Computed values

Calculations on wurtzite BN (at 16 GPa) with DFT (PBEsol) yield a ΔV/V0 of -3.783 %. With PBE0@PBE, we obtain for trigonal AlGa2N3 [P3m1] a computed band gap of 4.29 eV. As measured, AlGa2N3 (alloy, P63mc) has a band gap of 4.09 eV (film, photoluminescence peak). Calculations on tetragonal Al2GaP2N [I-4m2] with DFT (PBEsol) yield a cell volume per atom of 16.3 Å³ per atom. With DFT (PBEsol), we obtain for trigonal CSi3 [P3m1] (remark: without LO-TO splitting) a highest optical phonon frequency at Γ of 706 1/cm. With revTPSS, we obtain for Li3Sb [Fm-3m] (-1% uniaxial strain along [111]) a strain energy Es of 1.370 meV atom⁻¹ and a uniaxial stress (+ tensile, − compressive) of -1.098 GPa. With DFT (PBEsol), we obtain for hexagonal Ga2AgTi [P-6m2] (remark: without LO-TO splitting) a highest optical phonon frequency at Γ of 277 1/cm. With DFT (PBEsol), we obtain for hexagonal HfZrC2 [P-6m2] a cell volume per atom of 14.8 Å³ per atom. With DFT-LDA, we obtain for CdTe (-1% biaxial strain in the (001) plane) (remark: without LO-TO splitting) a highest optical phonon frequency at Γ of 152 1/cm. Experimentally, unstrained CdTe (F-43m) has a highest zone-centre phonon of 141 cm⁻¹ (Raman scattering). Calculations on cubic Mg2Si (-2.25% biaxial strain in the (001) plane, other dimensions held) with r2SCAN meta-GGA yield a strain energy Es of 10.77 meV atom⁻¹ and a ⟨σ∥⟩ (tension positive) of -3.804 GPa. Calculations on hexagonal CuIr [P-6m2] with PET-MAD-S 1.6 (machine-learned potential) yield a formation enthalpy of 0.09 eV/atom. Calculations on ZrAl2 [P6/mmm] with r2SCAN meta-GGA yield a density ρ of 4.481 g cm⁻³, an average nearest-neighbor distance of 2.696 Å, a lattice constant a of 4.402 Å, a unit-cell edge length c of 3.206 Å and an average distance from the Al site to its 3 nearest neighbors of 2.541 Å. Experimentally, ZrAl2 (C14, MgZn2 type Laves phase, P63/mmc) has a density of 4.56 g/cm³ (calculated from X-ray cell). With DFT (PBEsol), we obtain for rhombohedral YKS2 [R-3m] a single-crystal elastic constant C33 of 77.52 GPa, a single-crystal elastic constant C44 of 28.96 GPa, a Voigt-Reuss-Hill Poisson ratio ν_VRH of 0.236, a polycrystalline longitudinal sound velocity of 5.237 km/s, a shear sound speed (polycrystalline) of 3.077 km/s and a ΘD (elastic) of 347.4 K.